Calculated properties

Compound, Symmetry, Case, Functional, Result, experiment
Ru9Ta2W, "P4/mmm, No. 123", biaxially strained by -1% in the (001) plane, DFT-PBEsol, lattice constant a 3.800 Å; lattice constant c 11.67 Å; density 14.35 g/cm³; mean distance to the nearest neighbour 2.685 Å; shortest distance from W to its first shell of neighbours 2.683 Å; longest distance from W to its first shell of neighbours 2.687 Å, -
Ca2O4Si, "P2_1/c, No. 14", uniaxially strained by -3% along [100], DFT-PBEsol, lattice constant a 5.540 Å; lattice constant b 8.283 Å; lattice constant c 9.155 Å; density 3.082 g/cm³; mean distance to the nearest neighbour 1.822 Å; shortest distance from Ca to its first shell of neighbours 2.280 Å, "Ca2O4Si (P21/c): a = 5.505, b = 6.752 Å (synchrotron powder XRD, on the paper's own axes); unstrained Ca2O4Si (β (larnite), P21/c): density 3.31 g/cm³ (X-ray density)"
HfMoN3Ru, "I4mm, No. 107", 4 GPa, DFT-PBEsol, lattice constant a 3.107 Å; lattice constant c 13.00 Å; density 11.05 g/cm³; mean distance to the nearest neighbour 2.029 Å; shortest distance from Mo to its first shell of neighbours 1.929 Å; longest distance from Mo to its first shell of neighbours 1.929 Å, -
Ta3V3B8, Cm, -3.6% biaxial strain in the (001) plane, DFT-r2SCAN, lattice constant a 13.51 Å; lattice constant b 2.945 Å; lattice constant c 6.500 Å; density 10.29 g/cm³; mean distance to the nearest neighbour 1.963 Å; shortest distance from Ta to its first shell of neighbours 2.272 Å, -